Calculated properties

PBE+D3(BJ) predicts that trigonal W3MoS2Se6 (P3m1) has a lattice parameter a of 3.247 angstrom and a c-axis length of 25.23 angstrom. DFT-PBEsol predicts that O incorporated on the N sublattice (ON) in willemite-II silicon nitride (with 12.5% oxygen) has a lattice parameter a of 6.491 angstrom, an avg. dopant–NN distance (3 neighbors) of 1.812 angstrom and a volumetric strain based on volume per atom of 1.596 %. DFT-r2SCAN gives monoclinic ZrSn3AsTe7 (Cm) (long dopant–dopant distance) (remark: doubtful: it includes the strain energy of another functional's geometry) an E_int of the pair (< 0 for attraction) of 0.480 eV. SCAN gives ZrTi2V2N5 (Immm) (remark: doubtful: it includes the strain energy of another functional's geometry) a formation energy from the elements of -1.60 eV atom⁻¹. vdW-DF-cx predicts that a neutral P vacancy (VP) in orthorhombic TaNbAsP (Imm2) (pure-element reservoirs, 36-atom supercell) (remark: doubtful: it includes the strain energy of another functional's geometry) has an E_f of 4.77 eV. DFT-PBEsol predicts that Zn substituting for Bi (site 2 of 2) in MgBi2TiS6 (R3) (1 in 6) has an energy of substitution of 0.64 eV. DFT (LDA) predicts that a (010)-oriented surface of orthorhombic GeSc2SeTe3 (Imm2) (8.7-Å-thick slab) (remark: doubtful: it includes the strain energy of another functional's geometry) has an E_surf of 0.46 J m-2. rev-vdW-DF2 predicts that a freestanding sheet of monoclinic HfSSe (P2_1/m) (1L) (remark: doubtful: it includes the strain energy of another functional's geometry) has a formation energy from the elements of -1.52 eV atom⁻¹. DFT-r2SCAN predicts that trigonal MnZnS2 (P3m1) (remark: not the ground state) has a lattice parameter a of 3.885 angstrom, a c-axis length of 6.393 angstrom, a density of 3.664 g/cm^3, an avg. NN distance r_NN of 2.361 angstrom and a shortest interatomic distance d_min of 2.334 angstrom. LDA (VWN) predicts that a sheet of ZnBi2Se4 (R-3m) (2 layers) has a calculated bandgap of 0.42 eV. DFT-r2SCAN gives a neutral H interstitial (H(i)) in tetragonal ReSTe (I-4m2) (24 atoms/cell) a calculated HOMO-LUMO gap of 0.000 eV. DFT-PBEsol gives a (11-20)-oriented surface of rhombohedral silver chromium diselenide (AgCrSe2) (R3m) (3.8-Å-thick slab) a total magnetic moment per atom of 0.75 μB per atom. DFT-PBEsol predicts that monoclinic NaSbTeSe (P2/m) has a CBM effective mass of 0.15 m_e. DFT-PBEsol predicts that B incorporated on the Si sublattice (BSi) in monoclinic GeSi2O6 (C2) (with 25% boron) has a lattice parameter a of 8.602 angstrom, a unit-cell parameter b of 4.774 angstrom, a c-axis length of 5.373 angstrom, an avg. dopant–NN distance (4 neighbors) of 1.463 angstrom and a volumetric strain based on volume per atom of -5.999 %. PW91 gives a (001) thin film of YNi (around 11 angstroms thick, outermost nickel swapped out for silicon) an electron work function of 2.92 eV. PBE+D3(BJ) predicts that a neutral S-on-Se antisite defect (SSe) (next to 3 W) in trigonal NbWS2Se2 (P3m1) (pure-element reservoirs, 24-atom supercell) has an E_f of -0.53 eV. DFT (LDA) gives a freestanding sheet of orthorhombic tin selenide (Pnma) (layer count 3) an E_vac − E_CBM of 3.97 eV. When SnSe (orthorhombic (GeS-type, Pnma)) is measured, the electron affinity is 4.03 eV ((100) face, photoemission plus optical absorption). DFT-PBEsol predicts that Si incorporated on the Sb sublattice (SiSb) (next to 4 Al) in trigonal InAl2Sb2As (P3m1) (substitution level 1/8) has a lattice parameter a of 4.305 angstrom, a c-axis length of 10.57 angstrom, an avg. dopant–NN distance (4 neighbors) of 2.460 angstrom and a volumetric strain based on volume per atom of -2.078 %. DFT-PBE gives a neutral Al vacancy (VAl) in orthorhombic MgGaAlO4 (Imma) (28 atoms/cell) a net magnetic moment of the simulation cell (spin only) of 3 μ_B and a highest spin moment of any atom of 0.392 μ_B. DFT-PBE predicts that the (11-20) surface of CoPdNi (P3m1) (5.3 Å film) has an electron work function of 4.52 eV. DFT-r2SCAN predicts that Zn incorporated on the Ag sublattice (ZnAg) in chalcopyrite silver gallium telluride (substitution level 1/8) has an energy of substitution of 0.42 eV. DFT (LDA) gives hexagonal cesium cobalt trichloride (CsCoCl3) (P6_3/mmc) a total magnetic moment per atom of 0.60 μB per atom. DFT (LDA) predicts that a (0001) thin film of nickel (Ni) (around 10 angstroms thick, outermost nickel swapped out for copper) has an electronic DOS in a window of about ±0.2 eV centered on the Fermi energy of 1.331 states/eV per atom, a spin polarization around the Fermi energy of -67.76 % and a highest spin moment of any atom of 0.637 μ_B. DFT-PBEsol gives a neutral O vacancy (VO) (3-fold site) in tetragonal SnSiO4 (P-42_1m) (24 atoms/cell) an average outward relaxation of the first-neighbor shell around the defect of -0.031 angstrom and a maximum host-atom displacement Δr_max of 0.590 angstrom. DFT (LDA) gives a (010)-oriented surface of monoclinic lanthanum yttrium oxide (LaYO3) (P2_1/m) (7.5-Å-thick slab) an avg. NN distance r_NN of 2.203 angstrom, a separation of the film's two opposite outermost atomic planes of 5.966 angstrom and a shortest interatomic distance d_min of 2.080 angstrom. DFT-r2SCAN gives a (110)-oriented surface of CuAu-type NaBi (14.4-Å-thick slab) (remark: doubtful) an electronic DOS in a window of about ±0.2 eV centered on the Fermi energy of 0.415 states/eV per atom. DFT-PBE gives Sr2ZrRuO6 (I4/m) a calculated bandgap of 0.00 eV. r2SCAN+D3(BJ) gives Sb incorporated on the Bi sublattice (SbBi) (next to 6 Se) in laitakarite (Bi4Se3) (substitution level 1/16) (remark: doubtful: it includes the strain energy of another functional's geometry) an energy of substitution of 0.46 eV. DFT-PBE gives a (10-10) thin film of zinc telluride (ZnTe) (~11 Å thick) an E_vac − E_CBM of 3.37 eV. DFT-PBEsol predicts that the (010) surface of Cs2HfS3 (P21/m) (7.7 Å film) has an ionization potential (IP) of 4.37 eV. DFT-PBEsol predicts that a neutral N interstitial in BaSn3 (P63/mmc) (24-atom cell, Sn-rich) has an E_f of 0.93 eV. DFT-r2SCAN predicts that a neutral Ge-on-Si antisite defect (GeSi) (site 2 of 3) in triclinic Si3GeO8 (P1) (24 atoms/cell) has an average outward relaxation of the first-neighbor shell around the defect of 0.089 angstrom and a maximum host-atom displacement Δr_max of 0.484 angstrom.